Computed values

At the GGA-PBE level, TaMo2 (P-3m1, No. 164) shows an average volume per atom of 16.6 Å3/atom.
When LaZn5 (P6/mmm) is measured, the volume is 18.36 Å³/atom (296 K, diffraction). At the GGA-PBEsol level, LaZn5 (P6/mmm, No. 191) shows an average volume per atom of 17.4 Å3/atom.
According to r²SCAN, SrCdSi (P-6m2) has an average volume per atom of 27.1 Å3/atom.
When CdTe (F-43m) at ambient pressure is measured, the volume is 34.01 Å³/atom (diffraction). At the PET-MAD-S 1.6 (machine-learned potential) level, sphalerite-type cadmium telluride (at 4 GPa) shows an average volume per atom of 32.3 Å3/atom.
In experiments on HfB2 (P6/mmm), the volume is 9.90 Å³/atom (diffraction). At the GGA-PBE level, AlB2-type hafnium diboride shows an average volume per atom of 10.0 Å3/atom.
According to GGA-PBEsol, GaAlN2 (R-3m, No. 166) has an average volume per atom of 8.8 Å3/atom.
In the lab, ZnF2 (P42/mnm) at ambient pressure shows a volume of 11.55 Å³/atom (diffraction). According to MS2, rutile zinc difluoride (at 6 GPa) has an average volume per atom of 11.1 Å3/atom.
In experiments on CaSi (Cmcm), the volume is 24.22 Å³/atom (diffraction). At the GGA-PBE level, CrB-type CaSi (Cmcm) shows an average volume per atom of 23.9 Å3/atom.